DFT results

Hf<sub>3</sub>C<sub>2</sub>O (C2/m, monoclinic); DFT (r2SCAN); shear modulus G 161 GPa; tensile modulus 391 GPa
Zr<sub>2</sub>VC<sub>3</sub> (Immm, orthorhombic); DFT (r2SCAN); shear modulus G 175 GPa; tensile modulus 424 GPa
TlScS<sub>2</sub> (P6<sub>3</sub>/mmc, hexagonal); DFT (r2SCAN); shear modulus G 31 GPa; tensile modulus 79 GPa
Ca<sub>5</sub>Y<sub>3</sub>Se<sub>8</sub> (R-3m, rhombohedral); r2SCAN+rVV10; shear modulus G 42.2 GPa; tensile modulus 104 GPa
Cs2NaAlF6 (Fm-3m); DFT (r2SCAN); shear modulus G 18.4 GPa; tensile modulus 48.3 GPa
Mg2In2Te5 (P-3m1); r2SCAN+rVV10; shear modulus G 15 GPa; tensile modulus 38 GPa
LaBiO<sub>3</sub> (R3c, rhombohedral); DFT (r2SCAN); shear modulus G 18 GPa; tensile modulus 48 GPa
Mn<sub>6</sub>Fe<sub>7</sub> (R-3m, rhombohedral); DFT (r2SCAN); shear modulus G 83 GPa; tensile modulus 202 GPa
BaZnCoF<sub>7</sub> (P2<sub>1</sub>/c, monoclinic); r2SCAN+U; shear modulus G 30 GPa; tensile modulus 78 GPa
Y<sub>2</sub>AsS (R-3m, rhombohedral); DFT (r2SCAN); shear modulus G 58.8 GPa; tensile modulus 144 GPa
InAsO<sub>3</sub> (Pnma, orthorhombic); DFT (r2SCAN); shear modulus G 61 GPa; tensile modulus 157 GPa
thortveitite (Sc<sub>2</sub>Si<sub>2</sub>O<sub>7</sub>) (C2/m, monoclinic), non-spin-polarized; DFT (r2SCAN); shear modulus G 78.3 GPa; tensile modulus 204 GPa; vs measured: Sc2Si2O7 (beta (type C), C2/m): Young's modulus 229 GPa (ceramic, 300 K, nanoindentation)
Ca<sub>2</sub>NiGe<sub>2</sub> (C2/m, monoclinic); DFT (r2SCAN); shear modulus G 39 GPa; tensile modulus 96 GPa
body-centered cubic Ta; DFT (r2SCAN); shear modulus G 66 GPa; tensile modulus 180 GPa; vs measured: shear modulus 70 GPa, Young's modulus 185.7 GPa (bcc, polycrystal, 298 K)
Ta2Co (I4/mcm); DFT (r2SCAN); shear modulus G 83 GPa; tensile modulus 222 GPa
Na<sub>2</sub>CN<sub>2</sub> (C2/m, monoclinic); DFT (r2SCAN); shear modulus G 24 GPa; tensile modulus 62 GPa
Sc<sub>5</sub>Al (P2<sub>1</sub>/m, monoclinic); DFT (r2SCAN); shear modulus G 39 GPa; tensile modulus 98 GPa
Fe<sub>5</sub>Ni<sub>7</sub> (P4/mmm, tetragonal); DFT (r2SCAN); shear modulus G 95 GPa; tensile modulus 245 GPa
La3BiO6 (P21/m); DFT (r2SCAN); shear modulus G 39 GPa; tensile modulus 106 GPa
FePd<sub>4</sub> (I4/m, tetragonal); DFT (r2SCAN); shear modulus G 54 GPa; tensile modulus 147 GPa
MgGa<sub>2</sub>GeN<sub>4</sub> (Pmn2<sub>1</sub>, orthorhombic); DFT (r2SCAN); shear modulus G 102 GPa; tensile modulus 257 GPa
CaZnSn (P63/mmc); DFT (r2SCAN); shear modulus G 36 GPa; tensile modulus 86 GPa
CuZn2AlTe4 (I-42m); r2SCAN+rVV10; shear modulus G 26 GPa; tensile modulus 68 GPa
CaGe<sub>3</sub> (I4/mmm, tetragonal); DFT (r2SCAN); shear modulus G 35 GPa; tensile modulus 86 GPa